Computed values

According to PBE+D3(BJ), MgZnCl4 (space group C2/m) (+2.4% biaxial strain in the (100) plane) has a cell parameter a of 11.70 Å, a b-axis lattice constant of 3.670 Å, a c-axis lattice parameter of 6.348 Å, a mass per unit volume of 2.869 g/cc, a mean nearest-neighbour (NN) spacing of 2.500 Å and a minimum distance from Mg to its nearest neighbors of 2.517 Å. At the GGA-PBE level, In2GaAlN4 (space group P3m1, no. 156) (at 3 gigapascals) shows a cell parameter a of 3.343 Å, a c-axis lattice parameter of 11.00 Å, a mass per unit volume of 5.963 g/cc, a mean nearest-neighbour (NN) spacing of 1.980 Å, a minimum distance from Al to its nearest neighbors of 1.866 Å and a maximum first-shell bond length around aluminum of 2.003 Å. According to GGA-PBEsol, Sn5Si3 (space group P3m1, no. 156) (under biaxial strain of -0.75% in the (0001) plane) has a cell parameter a of 4.265 Å, a c-axis lattice parameter of 14.34 Å, a mass per unit volume of 4.983 g/cc, a mean nearest-neighbour (NN) spacing of 2.579 Å, a minimum distance from Sn to its nearest neighbors of 2.600 Å and a maximum first-shell bond length around tin of 2.821 Å. According to rev-vdW-DF2, SnGeTe4 (space group Cmc21, no. 36) (under biaxial strain of -0.75% in the (010) plane) has a cell parameter a of 4.229 Å, a b-axis lattice constant of 14.80 Å, a c-axis lattice parameter of 11.85 Å, a mass per unit volume of 6.283 g/cc, a mean nearest-neighbour (NN) spacing of 2.810 Å and a minimum distance from Sn to its nearest neighbors of 2.911 Å. According to r²SCAN, ScAlN2 (space group Cm, no. 8) has a cell parameter a of 17.54 Å, a b-axis lattice constant of 3.315 Å, a c-axis lattice parameter of 5.055 Å, a mass per unit volume of 3.387 g/cc, a mean nearest-neighbour (NN) spacing of 1.934 Å and a conventional unit cell angle β of 90.12 deg. At the GGA-PBEsol level, HfTiO4 (space group I-4m2, no. 119) shows a cell parameter a of 3.894 Å, a c-axis lattice parameter of 10.05 Å, a mass per unit volume of 6.327 g/cc and a mean nearest-neighbour (NN) spacing of 1.981 Å. Measurements on HfTiO4 (Pbcn) find a density of 7.21 g/cm³. At the PBE+U level, BaEuSi4 (space group Pnma, no. 62) shows a cell parameter a of 8.678 Å, a b-axis lattice constant of 6.586 Å and a c-axis lattice parameter of 11.25 Å. According to GGA-PBE, TaNbO5 (space group Pmm2, no. 25) (under biaxial strain of +2% in the (100) plane) has a cell parameter a of 3.801 Å, a b-axis lattice constant of 13.33 Å, a c-axis lattice parameter of 4.031 Å, a mass per unit volume of 5.755 g/cc, a mean nearest-neighbour (NN) spacing of 1.880 Å and a minimum distance from Nb to its nearest neighbors of 1.783 Å. At the GGA-PBE level, NbVN2 (space group Pmma, no. 51) (under biaxial strain of +1.5% in the (010) plane) shows a cell parameter a of 5.459 Å, a b-axis lattice constant of 2.875 Å, a c-axis lattice parameter of 5.081 Å, a mass per unit volume of 7.158 g/cc, a mean nearest-neighbour (NN) spacing of 2.155 Å and a minimum distance from N to its nearest neighbors of 2.149 Å. According to GGA-PBEsol, GeSi7 (space group R3m, no. 160) (under biaxial strain of -1.6% in the (0001) plane) has a cell parameter a of 3.799 Å, a c-axis lattice parameter of 38.06 Å, a mass per unit volume of 2.819 g/cc, a mean nearest-neighbour (NN) spacing of 2.338 Å, a minimum distance from Si to its nearest neighbors of 2.334 Å and a maximum first-shell bond length around silicon of 2.394 Å. According to PBE+U, MnCoGe2O6 (space group C2/c) has a cell parameter a of 9.918 Å, a b-axis lattice constant of 9.187 Å, a c-axis lattice parameter of 5.334 Å and a conventional unit cell angle β of 102.1 deg. According to PBE+U, Ni3Mn2O7 (space group Cmc21, no. 36) has a cell parameter a of 17.27 Å, a b-axis lattice constant of 5.549 Å and a c-axis lattice parameter of 5.490 Å. At the GGA-PBE level, Sr2InMnGe2 (space group Pnma, no. 62) shows a cell parameter a of 7.083 Å, a b-axis lattice constant of 4.692 Å and a c-axis lattice parameter of 18.29 Å. At the PBE+D3(BJ) level, InGaSSe (space group R3m, no. 160) (under biaxial strain of -0.8% in the (0001) plane) shows a cell parameter a of 3.789 Å, a c-axis lattice parameter of 24.12 Å, a mass per unit volume of 4.910 g/cc, a mean nearest-neighbour (NN) spacing of 2.499 Å, a minimum distance from S to its nearest neighbors of 2.517 Å and a maximum first-shell bond length around sulfur of 2.517 Å. According to PBE+U, Gd4Ir9Si5 (space group R-3m) has a cell parameter a of 5.570 Å and a c-axis lattice parameter of 34.14 Å. According to GGA-PBE, HfZr3O8 (space group Amm2, no. 38) (uniaxially strained by -3% along [001]) has a cell parameter a of 3.626 Å, a b-axis lattice constant of 7.249 Å, a c-axis lattice parameter of 10.22 Å, a mass per unit volume of 7.171 g/cc, a mean nearest-neighbour (NN) spacing of 2.086 Å and a minimum distance from Hf to its nearest neighbors of 2.077 Å. According to r²SCAN, InGaAl2Sb4 (space group P1) (Cm order with 46% unlike pairs) has a cell parameter a of 4.426 Å, a b-axis lattice constant of 7.654 Å, a c-axis lattice parameter of 7.684 Å, a mass per unit volume of 4.908 g/cc and a mean nearest-neighbour (NN) spacing of 2.682 Å. At the GGA-PBEsol level, ScHf2TaO8 (space group I-4) (+1% biaxial strain in the (001) plane) shows a cell parameter a of 5.059 Å, a c-axis lattice parameter of 10.22 Å, a mass per unit volume of 9.023 g/cc, a mean nearest-neighbour (NN) spacing of 2.010 Å, a minimum distance from Sc to its nearest neighbors of 2.095 Å and a maximum first-shell bond length around scandium of 2.095 Å. At the GGA-PBEsol level, Y3GaO6 (space group Cmc21, no. 36) (uniaxially strained by +0.5% along [001]) shows a cell parameter a of 8.780 Å, a b-axis lattice constant of 11.01 Å, a c-axis lattice parameter of 5.407 Å, a mass per unit volume of 5.495 g/cc, a mean nearest-neighbour (NN) spacing of 2.031 Å and a minimum distance from Ga to its nearest neighbors of 1.841 Å. In experiments on Y3GaO6 (Cmc21), a = 8.843, b = 11.098, c = 5.398 Å (powder, 295 K, X-ray diffraction, on the paper's own axes). At the GGA-PBE level, PdNiGe2 (space group Pmn21) (-0.5% uniaxial strain along [001]) shows a cell parameter a of 3.575 Å, a b-axis lattice constant of 5.625 Å, a c-axis lattice parameter of 6.054 Å, a mass per unit volume of 8.467 g/cc, a mean nearest-neighbour (NN) spacing of 2.437 Å and a minimum distance from Ni to its nearest neighbors of 2.446 Å. At the GGA-PBE level, Si6C5Ge (space group Cm, no. 8) (at 8 gigapascals) shows a cell parameter a of 16.78 Å, a b-axis lattice constant of 3.111 Å, a c-axis lattice parameter of 5.589 Å, a mass per unit volume of 3.630 g/cc, a mean nearest-neighbour (NN) spacing of 1.911 Å and a minimum distance from Ge to its nearest neighbors of 2.201 Å. According to GGA-PBEsol, BiSb (space group R3m) (+4.5% biaxial strain in the (11-20) plane) has a cell parameter a of 4.557 Å, a c-axis lattice parameter of 11.88 Å, a mass per unit volume of 8.000 g/cc, a mean nearest-neighbour (NN) spacing of 3.014 Å, a minimum distance from Sb to its nearest neighbors of 3.014 Å and a maximum first-shell bond length around antimony of 3.652 Å. As measured, unstrained BiSb (R-3m) has a density of 8.392 g/cm³ (284.15 K, specific gravity of Bi-Sb alloy). At the GGA-PBEsol level, CdZnSe2 (space group P3m1, no. 156) (at 4 gigapascals) shows a cell parameter a of 4.029 Å, a c-axis lattice parameter of 6.724 Å, a mass per unit volume of 5.897 g/cc, a mean nearest-neighbour (NN) spacing of 2.443 Å, a minimum distance from Se to its nearest neighbors of 2.393 Å and a maximum first-shell bond length around selenium of 2.566 Å. At the GGA-PBE level, TlPbI3 (space group Pm-3m, no. 221) (at 4 gigapascals) shows a cell parameter a of 5.982 Å, a mass per unit volume of 6.147 g/cc, a mean nearest-neighbour (NN) spacing of 3.239 Å, a minimum distance from I to its nearest neighbors of 2.991 Å, a maximum first-shell bond length around iodine of 2.991 Å and a volume change of -15.90 %. When TlPbI3 (perovskite-like) at ambient pressure is measured, the density is 6.6 g/cm³.